Simulation summary

TlSe [P63/mmc], +0.5% biaxial strain in the (0001) plane / PBE / DOS within ~0.2 eV of EF 0.549 states/eV per atom / mean magnitude of the group velocity on the Fermi surface 5.359 10⁵ m/s / strain energy Es 0.408 meV atom⁻¹ / mean in-plane stress (negative in compression) 0.245 GPa
Ni3S2 [R32, no. 155] / MS2 / DOS within ~0.2 eV of EF 0.406 states/eV per atom
TiMoN2 [P-6m2, no. 187], +1% (0001) biaxial strain / PBE / DOS within ~0.2 eV of EF 0.363 states/eV per atom / mean magnitude of the group velocity on the Fermi surface 2.029 10⁵ m/s
LaLuH6 [R-3m, no. 166] / PBE (remark: doubtful) / DOS within ~0.2 eV of EF 0.029 states/eV per atom
Pb3Si7 [I-4m2, no. 119], cell parameters taken from Sn3Si7 / optB88-vdW / DOS within ~0.2 eV of EF 0.200 states/eV per atom
ZrSi4CGe4 [R3m, no. 160] / rev-vdW-DF2 / DOS within ~0.2 eV of EF 0.468 states/eV per atom
NbTa2 [P-3m1, no. 164], cell parameters taken from NbMo2 / PBEsol+SOC / DOS within ~0.2 eV of EF 1.173 states/eV per atom / mean magnitude of the group velocity on the Fermi surface 5.322 10⁵ m/s
PtLiSi [F-43m, no. 216], +1% (001) biaxial strain / PBEsol / DOS within ~0.2 eV of EF 0.437 states/eV per atom / mean magnitude of the group velocity on the Fermi surface 8.320 10⁵ m/s / strain energy Es 0.735 meV atom⁻¹ / mean in-plane stress (negative in compression) 0.992 GPa
CaYPS [P4/mmm, no. 123], -0.8% (100) biaxial strain / PBEsol / DOS within ~0.2 eV of EF 0.035 states/eV per atom / strain energy Es 1.551 meV atom⁻¹ / mean in-plane stress (negative in compression) -1.265 GPa
Ni [Im-3m], at 5 GPa / r²SCAN / DOS within ~0.2 eV of EF 1.633 states/eV per atom / mean magnitude of the group velocity on the Fermi surface 3.263 10⁵ m/s
TiTa2NbC4 [Cmmm, no. 65], +1.6% (001) biaxial strain / PBEsol / DOS within ~0.2 eV of EF 0.324 states/eV per atom / strain energy Es 10.85 meV atom⁻¹ / mean in-plane stress (negative in compression) 10.30 GPa
ZrMoS4 [P-6m2, no. 187] / BLYP (remark: doubtful) / DOS within ~0.2 eV of EF 0.164 states/eV per atom
bcc Mg / PBEsol / DOS within ~0.2 eV of EF 0.425 states/eV per atom / mean magnitude of the group velocity on the Fermi surface 11.01 10⁵ m/s
Cu2IrGa [Fm-3m, no. 225] / PBE / DOS within ~0.2 eV of EF 0.450 states/eV per atom / mean magnitude of the group velocity on the Fermi surface 6.817 10⁵ m/s
rock-salt TiN [Fm-3m], -0.75% biaxial strain in the (001) plane / PBE / DOS within ~0.2 eV of EF 0.422 states/eV per atom / mean magnitude of the group velocity on the Fermi surface 7.032 10⁵ m/s / strain energy Es 2.274 meV atom⁻¹ / mean in-plane stress (negative in compression) -5.003 GPa
Rh4CoAl3 [P3m1, no. 156] / LDA (VWN) / DOS within ~0.2 eV of EF 0.681 states/eV per atom / spin polarization near EF -13.19 % / max. atomic spin moment ms 1.020 μ_B
FeCoNi [I4mm, no. 107], -1% (100) biaxial strain / PBE / DOS within ~0.2 eV of EF 1.110 states/eV per atom / mean magnitude of the group velocity on the Fermi surface 2.620 10⁵ m/s / spin polarization near EF -69.27 % / max. atomic spin moment ms 2.589 μ_B / strain energy Es 2.088 meV atom⁻¹ / mean in-plane stress (negative in compression) -3.101 GPa
HfPtSe10, free-standing 2D crystal / PBE / DOS within ~0.2 eV of EF 0.353 states/eV per atom
PbGe7 [P3m1, no. 156], +3.6% axial strain along [1-100] at fixed cross-section / r²SCAN / DOS within ~0.2 eV of EF 0.117 states/eV per atom
Ca2FeMoBi4 [P-4m2, no. 115], under an applied pressure of 1.5 GPa / PBEsol / DOS within ~0.2 eV of EF 0.697 states/eV per atom / spin polarization near EF -17.27 % / max. atomic spin moment ms 2.598 μ_B
RbScNb2O6 [I-42m], on the lattice of RbScRu2O6 / PBE / DOS within ~0.2 eV of EF 0.542 states/eV per atom
Sc2FeAl3 [R-3m, no. 166] / PBE / DOS within ~0.2 eV of EF 0.892 states/eV per atom / spin polarization near EF -19.60 % / max. atomic spin moment ms 1.804 μ_B
B1 LaS, under an applied pressure of 1 GPa / rSCAN / DOS within ~0.2 eV of EF 0.539 states/eV per atom / mean magnitude of the group velocity on the Fermi surface 7.421 10⁵ m/s
Pt4Pd2GeSi2 [Immm, no. 71], -1.5% strain applied along the [010] axis / PBE / DOS within ~0.2 eV of EF 0.285 states/eV per atom / strain energy Es 1.151 meV atom⁻¹ / uniaxial stress (+ tensile, − compressive) -1.609 GPa
AuSbPI [Pmc21, no. 26] / PBE+D3(BJ) / DOS within ~0.2 eV of EF 0.511 states/eV per atom
TiSnSe4 [P2/m, no. 10], under an applied pressure of 4 GPa / PBE+D3(BJ) / DOS within ~0.2 eV of EF 0.277 states/eV per atom
Ni3Fe [R-3m, no. 166] / LAK / DOS within ~0.2 eV of EF 0.786 states/eV per atom / mean magnitude of the group velocity on the Fermi surface 3.995 10⁵ m/s / spin polarization near EF -68.83 % / max. atomic spin moment ms 2.865 μ_B [measured: Ni3Fe (Pm-3m): ordered moment 2.75 μB (for Fe, neutron diffraction)]
B2 TiCu, P4/mmm before relaxation / r²SCAN (remark: doubtful) / DOS within ~0.2 eV of EF 0.547 states/eV per atom / spin polarization near EF -15.76 %
Mg3Sc [Pm-3m, no. 221] / PBEsol / DOS within ~0.2 eV of EF 0.902 states/eV per atom / mean magnitude of the group velocity on the Fermi surface 4.342 10⁵ m/s / Hill shear modulus 17.36 GPa / Young's modulus E in the Hill approximation 46.17 GPa / elastic stiffness c11 48.91 GPa / elastic stiffness c12 43.30 GPa
Th3Si2 [P4/mbm, no. 127], cell parameters taken from Th3Ge2 / r2SCAN+SOC / DOS within ~0.2 eV of EF 0.783 states/eV per atom
L12 ScAl3 [Pm-3m, no. 221] / r²SCAN / DOS within ~0.2 eV of EF 0.288 states/eV per atom / mean magnitude of the group velocity on the Fermi surface 8.158 10⁵ m/s
Zr2N [P42/mnm, no. 136] / r²SCAN / DOS within ~0.2 eV of EF 0.428 states/eV per atom